Calculated properties

When SiO2 (P42/mnm) is measured, the highest zone-centre phonon is 966.2 cm⁻¹ (Raman). r2SCAN+rVV10 gives SiO$_2$ [Cc, monoclinic] (remark: without LO-TO splitting) a maximum zone-center phonon frequency (no LO-TO splitting) of 1255 cm-1.

r²SCAN gives NaIn3 [Pm-3m] a room-temperature resistivity of 12 uOhm cm.

As measured, P3N5 (amorphous) has a static permittivity of 4.4 (film, 298 K, plasma-deposited, independent of frequency). HSE predicts that alpha-P$_3$N$_5$ [C2/c, monoclinic] has a static dielectric constant of 8.

r²SCAN predicts that SrHg$_2$O$_2$ [C2/m, monoclinic] has a high-frequency dielectric constant ε$_∞$ (r2SCAN) of 5.41.

r2SCAN+rVV10 predicts that AgSbSe2 [Fd-3m] has a mean atomic volume of 23 A^3/atom.

r²SCAN gives ThIr2Al [R-3m] a heat of formation of -1.0 eV per atom.

GGA-PBEsol gives ScAuZn$_2$ [F-43m, cubic] a magnetization M of 0.0 Bohr magnetons per atom.

r2SCAN+rVV10 predicts that Lu$_2$GeTe$_4$ [Fd-3m, cubic] has a magnetization M of 0.0 Bohr magnetons per atom.